With DFT-LDA, we obtain for an isolated sheet of MoSe2 a calculated smallest direct gap of 1.607 eV. Calculations on olivine-type LiCoPO4 with PBE+U yield a net moment of 0.0 μB/atom. In experiments on LiCoPO4 (Pnma), the saturation moment per atom is 0.5143 μB (olivine, orthorhombic, along b, pulsed-field magnetization). With CHGNet 0.3.0+D3(BJ) (machine-learned potential), we obtain for α-quartz SiO2 (+3% axial strain along [1-100] at fixed cross-section) an energy relative to the unstrained cell of 2.530 meV/atom and a uniaxial stress, positive in tension of 2.124 GPa. Calculations on ordered Mg0.4Cd0.2Hg0.4S (I-4m2, #119) with TPSS yield a calculated band gap of 1.2 eV. Calculations on GeSiO4 (P21) with DFT (PBE) yield a calculated band gap of 4.1 eV. With PET-OMat-S+D3(BJ) (machine-learned potential), we obtain for ordered ZnS0.625Se0.375 (P3m1, #156) ((0001) biaxial strain, ε∥ = +3%, ε⊥ = 0) an energy relative to the unstrained cell of 18.31 meV/atom and a mean in-plane stress, positive in tension of 4.416 GPa. Calculations on InTlAlAs3 (Cm, #8) with PET-OMat-S (machine-learned potential) (remark: without LO-TO splitting) yield a top optical phonon of 321 cm-1. Calculations on ordered Al1.5Ga0.5O3 (R32, #155) with PBE+D3(BJ) yield a calculated band gap of 4.8 eV. Experimentally, Al1.5Ga0.5O3 (alloy, R-3c) has a band gap of 7.88 eV (film, XPS energy-loss onset). Calculations on ordered Si0.5Ge0.2Sn0.3 (Cm, #8) (biaxially strained by +3% in the (001) plane) with PET-OMat-S (machine-learned potential) yield a volume of 26 Å³/atom. Calculations on P-Cu2WS4 (biaxially strained by +3% in the (001) plane) with PBE+D3(BJ) yield a lowest optical phonon at the zone centre (negative if imaginary) of 92.05 cm⁻¹ and a mean electronic relative permittivity of 6.229. With DFT (PBEsol), we obtain for PbSnF4 (C2221, #20) ((010) biaxial strain, ε∥ = +2%, ε⊥ = 0) an energy relative to the unstrained cell of 3.363 meV/atom and a mean in-plane stress, positive in tension of 1.583 GPa. Calculations on LiMnSn2F11 (C2/m, #12) with r2SCAN meta-GGA yield a net moment of 0.3 μB/atom. With PET-MAD-S 1.6 (machine-learned potential), we obtain for K2PbWF12 (Cmmm, #65) an energy of formation of -2.7 eV/atom. Calculations on tetragonal WO3 (P4/nmm, #129) with DFT-LDA yield a bulk modulus of 209 GPa. Experiment gives WO3 (P21/c) a bulk modulus of 27 GPa. Calculations on KHF2 (I4/mcm) (-0.75% uniaxial strain along [100]) with DFT-LDA yield an energy relative to the unstrained cell of 0.175 meV/atom and a uniaxial stress, positive in tension of -0.357 GPa. With MACE-MPA-0 (machine-learned potential), we obtain for HfNb2VC4 (R3m, #160) (biaxially strained by -0.5% in the (0001) plane) an energy relative to the unstrained cell of 0.942 meV/atom and a mean in-plane stress, positive in tension of -2.738 GPa. With PBE+U, we obtain for SrCo4CrO7 (Cmc21, #36) a net moment of 0.2 μB/atom. Calculations on YTaO4 (P-4m2, #115) with PBE0@PBE yield a calculated band gap of 5.1 eV. As measured, YTaO4 (phase not stated) has an optical gap of 5.1 eV (absorbance spectrum). With DFT (PBE), we obtain for LiMn2Ge3 (I41/amd, #141) a largest spin moment on one atom of 2.670 μB. Calculations on SrTaO3 (Pm-3m) (on the lattice of BaTaO3) with optB88-vdW yield a bulk modulus of 152 GPa. Calculations on TiPt4Te6Se4 (P3m1) (-1.2% biaxial strain in the (0001) plane) with rev-vdW-DF2 yield a volume of 24 Å³/atom. With DFT-LDA, we obtain for ordered Hg0.5Zn0.5Se (P3m1, #156) an energy of formation of -0.4 eV/atom. Calculations on Pb3CrO4F (I4/mcm, #140) with PBE+U yield a net moment of 0.0 μB/atom. With r2SCAN meta-GGA, we obtain for ordered Ge0.25Si0.75 (Cmcm, #63) a longest distance from Ge to its first shell of neighbours of 2.404 Å.